At the r2SCAN+DMFT at 600 K with a fixed double counting, paramagnetic level, Cs1 Mo1 N2 (space group Fd$\bar{3}$m) (double counting: fixed, bands: r2scan, kelvin: 600) shows a paramagnetic DMFT band gap of 0.0 eV, a DMFT mass renormalization of 1.10, an electronic specific heat coefficient γ per formula unit from dynamical mean-field theory of 3.7 mJ/(mol K²), a largest persistent on-site moment along one axis in the paramagnetic DMFT solution of 0.12 μ_B and a highest DMFT-calculated instantaneous local moment along the quantization axis of 1.66 μ_B.

At the r²SCAN level, Mn5 N8 Si3 (space group P$\bar{4}$) shows an atomic volume of 10.7 Å^3/atom.

According to r²SCAN, MgMn3Ni3Rh (space group R-3m) has a modulus of rigidity (G) of 86 GPa and an elastic modulus of 217 GPa.

According to r²SCAN, Ag4RuO5 (space group P-1) has an atomic volume of 14.0 Å^3/atom.

According to r²SCAN, Cr1 Mo1 P2 (space group P$\bar{6}$m2) has a modulus of rigidity (G) of 108 GPa and an elastic modulus of 234 GPa.

According to r²SCAN, Mo1 N4 (space group P312) has a ΔH$_f$ of 0.16 eV per atom.

At the r2SCAN+rVV10 level, Cd4P2IBr (space group I-42m) shows a ΔH$_f$ of -0.38 eV per atom.

According to r²SCAN, LiNbO3-type MgSiO$_3$ has an atomic volume of 8.4 Å^3/atom. Experimentally, MgSiO3 (Pbca) has a volume of 10.42 Å³/atom (diffraction).